Simulation summary

Within PBEsol, B₂CS [I-42d] is found to have a lowest q = 0 optical phonon frequency ν_opt (minus sign if imaginary) of 387.5 cm^-1. When unstrained GaSe (γ, R3m) is measured, the highest zone-centre phonon is 307.4 cm⁻¹ (single crystal, 298 K, A1 mode, Raman scattering). Within LDA, gamma-gallium selenide [R3m] (+3% shear deformation between [11-20] and [1-100]) (remark: without LO-TO splitting) is found to have a maximum zone-center phonon frequency (no LO-TO splitting) of 312 cm^-1. In experiments on BaBrI (Pnma), the band gap is 5.58 eV (measured exciton peak). BaBrI [P4/nmm] was studied in B3LYP, where its calculated band-gap energy equals 4.93 eV. Within WC, fluorite-type PtSn₂ [Fm-3m] is found to have a DOS within ~0.2 eV of EF of 0.353 states/eV per atom and an average band velocity magnitude at EF of 8.778 10⁵ m/s. Measurements on ZrO2 (fluorite, Fm-3m) find a thermal conductivity of 2.1 W/(m K). Within r²SCAN, ZrO₂ (zirconia) [C2/m] is found to have a lowest q = 0 optical phonon frequency ν_opt (minus sign if imaginary) of 98.77 cm^-1, a mean phonon thermal conductivity κph at a temperature of 300 K of 9.120 W/(m K) and a mean phonon thermal conductivity κph at 300 K, excluding phonon-isotope scattering of 9.175 W/(m K). Experiment gives LaAlGe (I41md) a volume of 23.23 Å³/atom (diffraction). Within r²SCAN, LaAlGe (lanthanum aluminum germanide) [I4₁md] is found to have a volume of 23.6 Å³/atom. Experiment gives unstrained Sr2CuO3 (Immm) a volume of 14.54 Å³/atom (diffraction). Sr₂CuO₃ (distrontium cuprate) [Immm] (uniaxial [001] strain of +1%) was studied in PET-MAD-S 1.6 (machine-learned potential), where its volume equals 14.5 Å³/atom. MgRuIn [Pmmm] was studied in PBEsol, where its formation energy from the elements equals -0.01 eV atom⁻¹. Within r²SCAN, VGeP [P4/nmm] is found to have a lowest q = 0 optical phonon frequency ν_opt (minus sign if imaginary) of 121.4 cm^-1. Within N12, Sc₆RhP₂ [P-62m] is found to have a DOS within ~0.2 eV of EF of 1.407 states/eV per atom. Si₄C₃Ge [Pmm2] (at 12 GPa) was studied in LAK, where its volume equals 11.7 Å³/atom. Within PBEsol, MnCo2Pt [P4/mmm] is found to have a volume of 11.6 Å³/atom. Measurements on BiSeBr (Pnma) find a smallest direct gap of 1.54 eV (film, room-temperature photoluminescence peak). Within RS-DDH+SOC, BiSeBr (bismuth selenobromide) [P6₃mc] (under biaxial strain of +2.25% in the (0001) plane) is found to have a calculated minimum vertical band gap of 1.152 eV. IrAgCu₂ [P2/m] was studied in WC, where its calculated band-gap energy equals 0.00 eV. SnPb₃C₂Ge₂ [Pmm2] was studied in r²SCAN, where its formation energy from the elements equals 0.88 eV atom⁻¹. Within PBEsol, FrRb2Ag3Bi2 [R-3m] is found to have a bulk modulus of 18 GPa.